DFT results

monoclinic P2Se5 [P2_1/c, #14] / LAK / formation energy: -0.03 eV/atom
Nb5Ge3 [I4/mcm] / DFT (PBE) / volume: 16.9 Å³/atom
D023 Al3Zr [I4/mmm, #139] / MS2 / formation energy: -0.51 eV/atom [expt.: formation enthalpy = -196 kJ/mol (Knudsen effusion)]
spinel Cr2CdS4 / LAK / spin moment of Cr: 2.85 μB [expt.: ordered moment = 3 μB (normal cubic spinel, single crystal, for Cr, 2 K, SQUID magnetometry)]
orthorhombic ScSI [Pmmn, #59], based on the r²SCAN-rVV10 crystal structure / PBE0 / calculated least direct gap: 3.43 eV
NaCl-type SrO / r²SCANh / formation energy: -2.97 eV/atom [expt.: formation enthalpy = -592 kJ/mol (NaCl type, 298 K)]
RuO2 [Pa-3] / optB88-vdW / volume: 9.6 Å³/atom [expt.: RuO2 (P42/mnm): volume = 10.46 Å³/atom (diffraction)]
gamma-AgI / revPBE+D3 / formation energy: -0.07 eV/atom [expt.: formation enthalpy = -14.91 kcal/mol (zinc blende (γ))]